Simulation summary

formula	space group	system	functional	remark	result	measured
RePtMo2S8	P-6m2	-	rVV10	without LO-TO splitting	highest optical phonon frequency at Γ 426 cm-1	-
rhombohedral ordered Mg0.25Zn0.75Se0.75Te0.25	R3m	-	LDA	-	effective mass of electrons 0.10 mₑ	-
orthorhombic BaSrMgAs2	Cmc21	-	r²SCAN	-	cell volume per atom 31 Å3/atom	-
tetragonal GdVO4 (gadolinium vanadate)	P4/nbm	under uniaxial strain of -1% in the [110] direction	HISS	without LO-TO splitting	highest optical phonon frequency at Γ 884 cm-1	unstrained GdVO4 (I41/a): highest zone-centre phonon 830 cm⁻¹ (Raman)
monoclinic SrGeSb2O8	C2/m	-	r²SCAN	doubtful	hole effective mass m_h* harmonically averaged over directions 2.312 mₑ	-
monoclinic NaIBr2	C2/m	-	r2SCANh	-	cell volume per atom 37 Å3/atom	-
tetragonal ordered Al0.8Ga0.2	I4/m	at the lattice parameters of Al4Si	TPSS	-	density of electronic states g(E) within roughly 0.2 eV on either side of the Fermi level 0.369 states/eV per atom	-
hexagonal Zr2Cd	P63/mmc	-	HSE	-	density of electronic states g(E) within roughly 0.2 eV on either side of the Fermi level 1.123 states/eV per atom	-
Cs5HBr3F	Cm	-	SevenNet-l3i5 (machine-learned potential)	-	cell volume per atom 43 Å3/atom	-
monoclinic ordered SrCaSi0.5Ge0.5O4	C2	-	HISS	-	transverse sound velocity v_t of the polycrystalline aggregate 3.214 km/s; Debye temperature derived from elastic moduli 441.1 K	-
cubic ordered Mg0.25Cd0.75Se	P-43m	-	GGA-PBEsol	-	E_f -0.7 eV atom⁻¹	-
triclinic Ti4CoIrAl4	P-1	-	GGA-PBEsol	doubtful: it relaxed to a cell whose proportions differ from the given one's by over 8%	mixing energy relative to Ti2CoAl2 and Ti2IrAl2 in the C2/m structure 1.388 meV per atom; Poisson's ratio from the Hill-averaged bulk and shear moduli 0.304; polycrystalline P-wave velocity 5.972 km/s; transverse sound velocity v_t of the polycrystalline aggregate 3.167 km/s; Debye temperature derived from elastic moduli 429.8 K	-
cubic Nb6AlBi	Pm-3	-	MACE-MPA-0 (machine-learned potential)	-	frequency of the lowest Γ-point optical mode (negative values denote imaginary frequencies) 96.43 cm-1	-
rhombohedral Mg2Cu3S4Te	R3m	+3% [0001] uniaxial strain, lateral dimensions fixed	PET-OMat-S (machine-learned potential)	-	frequency of the lowest Γ-point optical mode (negative values denote imaginary frequencies) 24.95 cm-1	-
trigonal MgYAu2Zn2	P-3m1	-	r²SCAN	-	basal-plane resistivity due to electron-phonon scattering at 300 K 14.97 μΩ-cm; λ 0.506; mean free path of electrons at 300 K 7.103 nm	-
cubic Lu3Zr	Pm-3m	-	HSE	without LO-TO splitting	highest optical phonon frequency at Γ 128 cm-1	-
monoclinic MgCdV2O7	C2	-	GGA-PBEsol	doubtful: two programs disagree under PBEsol	average linear CTE at 300 K 4.446 ×10⁻⁶ K⁻¹	-
trigonal ordered Al0.5Ga0.5SiO3	P31m	-	MACE-MPA-0+D3(BJ) (machine-learned potential)	-	bulk modulus B 153 GPa	-
Ba3MoO6	C2/m	+1.5% biaxial strain in the (001) plane	r2SCAN+D3(BJ)-ATM	-	mean electronic dielectric constant ε_∞ 4.453; long-wavelength index of refraction (isotropic average) 2.110	-
trigonal In2GaTe2Se	P-3m1	biaxial ε_∥ = +3%, (11-20) plane	r²SCAN	-	lattice parameter along the a axis 4.305 Å; c-axis length 10.68 Å; D_calc 6.309 g/cm3; average nearest-neighbor distance 2.978 Å; shortest In–neighbor distance in the first coordination shell 2.956 Å; longest In–X distance (X = first-shell neighbor) 3.095 Å	-
tetragonal BaCuAlSi2	I-4m2	-	SG4	-	bulk modulus B 81 GPa	-
cubic CaCu2In	Fm-3m	-	rSCAN	-	cell volume per atom 18 Å3/atom	-
cubic CsLiSeO4	F-43m	-	HSE	-	cell volume per atom 19 Å3/atom	-
GeZr3C3Sn	Amm2	-	HSE	-	density of electronic states g(E) within roughly 0.2 eV on either side of the Fermi level 0.292 states/eV per atom	-
orthorhombic LuScS2F2	Imma	-	LDA+SOC	-	effective mass of electrons 0.45 mₑ	-
hexagonal Zr3NiAuCuAl3	P-6	-	GGA-PBEsol	-	cell volume per atom 17 Å3/atom	-
c-boron nitride	-	sheared by +0.75% between the [110] and [001] axes	HSE	-	frequency of the lowest Γ-point optical mode (negative values denote imaginary frequencies) 1072 cm-1	-
monoclinic NiFe5	P2/m	-	PBEsol+DMFT	-	maximum long-time d-shell magnetic moment in the paramagnetic phase 1.878 μB; maximum short-time (τ = 0) d-shell moment 2.422 μB	-
tetragonal TiSi4C5	I-4	-	GFN1-xTB (tight binding)	-	VRH shear modulus G 95.79 GPa; isotropic Young's modulus in the Voigt–Reuss–Hill (VRH) scheme 244.8 GPa; C11 287.8 GPa; C12 123.4 GPa; C13 140.1 GPa	-
rhombohedral In4NP3	R3m	-	HSEsol	-	calculated E_g 0.0 eV	-
NiAs-type SnCu	P63/mmc	+1.2% biaxial strain in the (10-10) plane	HSE	-	cell volume per atom 19 Å3/atom	unstrained SnCu (P63/mmc): volume 19.33 Å³/atom (diffraction)
monoclinic Ca3NF3	P21/m	-	RS-DDH	-	calculated E_g 4.6 eV	-